First-principles data

Tl2CO [P3m1] | SevenNet-l3i5 (machine-learned potential) | volume per atom 18.9 Å³/atom
In2Ag4Cl5Br [P3m1], -1% biaxial strain in the (10-10) plane | GGA-PBE | volume per atom 32.2 Å³/atom
CoNiAl2 [Pm] | GGA-PBE | volume per atom 11.9 Å³/atom
AgAuSn8 [C222] | MACE-MPA-0 (machine-learned potential) | volume per atom 26.3 Å³/atom
RbKLa2Te4 [C2/m], +1% uniaxial strain along [001] | GGA-PBE | volume per atom 40.9 Å³/atom
CoNi3Al4 [R-3m], +3% biaxial strain parallel to (0001) | GGA-PBEsol | volume per atom 12.2 Å³/atom
ordered Sn0.375Ge0.625 [P3m1], -1% biaxial strain parallel to (0001) | GFN1-xTB (tight binding) | volume per atom 27.1 Å³/atom
Ag5Pb2O6 [P-31m] | GGA-PBEsol | volume per atom 15.0 Å³/atom [experimental value: volume = 15.03 Å³/atom (diffraction)]